Compound, Space group, Case, Functional, Remark, Result, observed
rhombohedral Co3RuSi4, "R3, no. 146", shear strain of +4.5% between the [0001] and [1-100] directions, DFT (PBEsol), -, net spin moment 0.10 μB/atom, -
germanium phosphide, -, sheet, DFT (PBEsol), -, lowest zone-centre optic mode frequency (negative when imaginary) 61.76 cm⁻¹, -
tetragonal TiHfSr3O7, "I4mm, no. 107", "under biaxial strain of +2.4% in the (001) plane, other dimensions fixed", SevenNet-l3i5+D3(BJ) (machine-learned potential), -, E_strain 16.04 meV atom⁻¹; average in-plane stress (σxx + σyy)/2 (tensile > 0) 7.247 GPa, -
Mg3Zr2O7, Cmc21, on the lattice of Mg3Ti2O7, LAK, -, calculated minimum direct energy gap 5.089 eV, -
C, Fd-3m, "+1% biaxial strain in the (111) plane, other dimensions held", AIREBO (force field), without LO-TO splitting, ω_max(Γ) 1612 cm⁻¹, "unstrained C (diamond, Fd-3m): highest zone-centre phonon = 1332 cm⁻¹ (single crystal, Raman)"
orthorhombic Al6Ni6Sc, "Immm, no. 71", -, DFT (PBE), -, cell parameter a 4.912 Å; b 8.213 Å; unit-cell parameter c 8.540 Å, -
monoclinic Al2Ga3InN6, "Cm, no. 8", +2% (001) biaxial strain, r2SCAN meta-GGA, -, cell parameter a 17.14 Å; b 3.272 Å; unit-cell parameter c 5.151 Å; mass per unit volume 5.311 g/cm^3; mean nearest-neighbour distance 1.941 Å; shortest Ga–X distance (X in the first shell) 1.922 Å, -
rhombohedral HfCaO2F2, "R3m, no. 160", -, SevenNet-l3i5 (machine-learned potential), without LO-TO splitting, ω_max(Γ) 656 cm⁻¹, -
matlockite-type SrFCl, P4/nmm, -2.4% biaxial strain in the (001) plane, PET-MAD-S 1.6 (machine-learned potential), -, volume per atom 19.5 Å^3/atom, unstrained SrFCl (P4/nmm): volume = 19.74 Å³/atom (diffraction)
trigonal Y2LuLaO6, "P3m1, no. 156", -2.25% (0001) biaxial strain, rev-vdW-DF2, doubtful: it includes the strain energy of another functional's geometry, E_strain 10.35 meV atom⁻¹, -
hexagonal manganese(II) sulfide, "P6_3/mmc, no. 194", -, MACE-MPA-0 (machine-learned potential), -, volume per atom 16.9 Å^3/atom, MnS (F-43m): volume = 21.95 Å³/atom (diffraction)
hexagonal IrRu, "P-6m2, no. 187", lattice fixed to that of LiIr, DFT (PBEsol), -, calculated bandgap 0.00 eV, -
B2NAs, P-6m2, -, rev-vdW-DF2, without LO-TO splitting, ω_max(Γ) 1190 cm⁻¹, -
Ag4CuInSn2, Pm, -3% biaxial strain in the (010) plane, DFT (PBEsol), -, DOS within ~0.2 eV of EF 0.319 states/eV per atom; average in-plane stress (σxx + σyy)/2 (tensile > 0) -2.586 GPa, -
zinc-blende GaAs, F-43m, -, r2SCAN meta-GGA, -, volume per atom 22.7 Å^3/atom, volume = 22.59 Å³/atom (diffraction)
monoclinic Al3Ga2InN6, "Pm, no. 6", -, DFT (PBEsol), -, calculated bandgap 1.82 eV, -
LiVAsO5, Pnma, -, PBE+U, -, net spin moment 0.12 μB/atom, -
hexagonal Zn2La, "P6/mmm, no. 191", -, r2SCAN meta-GGA, -, lowest zone-centre optic mode frequency (negative when imaginary) 116.5 cm⁻¹, -
MoW2S5Se, -, sheet, PET-MAD-S 1.6 (machine-learned potential), -, E_f -0.90 eV/atom, -
cubic germanium nitride, "I-43d, no. 220", -, HSE06@PBE, -, calculated bandgap 3.35 eV, -
tetragonal ZnCd2Se3, "I-4m2, no. 119", +1% (001) biaxial strain, DFT (PBE), -, volume per atom 27.8 Å^3/atom, -
Ga4PAs3, P-43m, -, optB88-vdW, -, volume per atom 23.3 Å^3/atom, -
Lu5Co19B2C4, P6/mmm, -, DFT (PBE), -, net spin moment 0.39 μB/atom, -
tetragonal LaB5C, "P4mm, no. 99", -, DFT (PBE), -, volume per atom 9.8 Å^3/atom, -
HfNb5N6, C2/m, -2.4% uniaxial strain along [100], r2SCAN meta-GGA, -, DOS within ~0.4 eV of EF 0.328 states/eV per atom, -
hexagonal PbAlBa, "P-6m2, no. 187", -, r2SCAN meta-GGA, -, B0 35 GPa, -
monoclinic WTaTiN3, "Pm, no. 6", under 3 GPa, r2SCAN+rVV10, -, DOS within ~0.4 eV of EF 0.181 states/eV per atom, -
rhombohedral ZrMn3K2F12, "R-3m, no. 166", -, r2SCAN meta-GGA, -, highest spin moment of any atom 4.610 μ_B, -
monoclinic Ga4TeSeS2, "Pm, no. 6", -, PET-OMat-S (machine-learned potential), -, shear modulus (VRH average) 13.20 GPa; VRH-averaged elastic modulus E 34.65 GPa; Voigt-Reuss-Hill Poisson ratio ν_VRH 0.312; polycrystalline longitudinal elastic wave velocity vl 3.387 km s⁻¹; polycrystalline shear wave velocity 1.770 km s⁻¹; Debye characteristic temperature from elastic data 196.3 K, -
SrAl2PbO6, P4/mmm, -, PW91, -, calculated bandgap 0.00 eV, -
monoclinic AlNa3P2, "C2/c, no. 15", -1.5% (001) biaxial strain, r2SCAN meta-GGA, -, conduction-band effective mass 0.50 m₀, -
monoclinic GeSi2O6, "C2, no. 5", "under biaxial strain of +3% in the (001) plane, other dimensions fixed", DFT (PBEsol), -, calculated minimum direct energy gap 4.609 eV, -